First-principles data

PBEsol gives the rhombohedral CGeSi2(11-20) surface (space group R3m) (thickness t = 3.5 Å) a theoretical minimum direct band gap of 1.042 eV.

LDA predicts that the rhombohedral ordered MgS0.5Se0.5(11-20) surface (space group R3m) (thickness t = 8.3 Å) has a theoretical minimum direct band gap of 2.768 eV.

PBE predicts that the (11-20) surface of InGaAsBi (space group R3m) (13.2 Å film) has a theoretical minimum direct band gap of 0.341 eV.

PBEsol gives the monoclinic Mg2O8Ti3(100) surface (space group C2/m) (thickness t = 14.6 Å) a theoretical minimum direct band gap of 2.631 eV.

r²SCAN+D3(BJ) gives tetragonal ClCsITl (space group P4mm) a theoretical minimum direct band gap of 3.069 eV.

HSE06+D3(BJ) predicts that the (110) surface of Cs2YAgF6 (space group Fm-3m) (13.3 Å film) has a theoretical minimum direct band gap of 4.567 eV.

revPBE predicts that the (10-10) surface of wurtzite GaN (space group P63mc) (11.2 Å film) has a theoretical minimum direct band gap of 1.652 eV. In the lab, bulk GaN (wurtzite, P63mc) shows a band gap of 3.51 eV (2 K).

HSE06@PBE gives a 2D sheet of α-magnesium chloride (space group R-3m) (thickness of 4 layers) a theoretical minimum direct band gap of 7.123 eV. In experiments on bulk MgCl2 (R-3m), the band gap is 7.5 eV (estimated from Cl K X-ray emission and absorption spectra).

PBE gives the orthorhombic aluminum hydride(010) surface (space group Pnnm) (thickness t = 11.1 Å) a theoretical minimum direct band gap of 2.871 eV. Experiment gives bulk AlH3 (R-3c) an optical gap of 3.72 eV (powder, UV-vis diffuse reflectance absorption edge).

HSE06 predicts that the (010) surface of In2AlAs2Sb (space group Imm2) (8.6 Å film) has a theoretical minimum direct band gap of 1.367 eV.

HSEsol predicts that monoclinic Cd2Pb3Se5 (space group C2/m) has a theoretical minimum direct band gap of 1.596 eV.

PBE+D3(BJ) predicts that the wurtzite gallium arsenide(10-10) surface (space group P63mc) (thickness t = 13.8 Å) has a theoretical minimum direct band gap of 0.899 eV. Measurements on bulk GaAs (F-43m) find a band gap of 1.43 eV (bulk).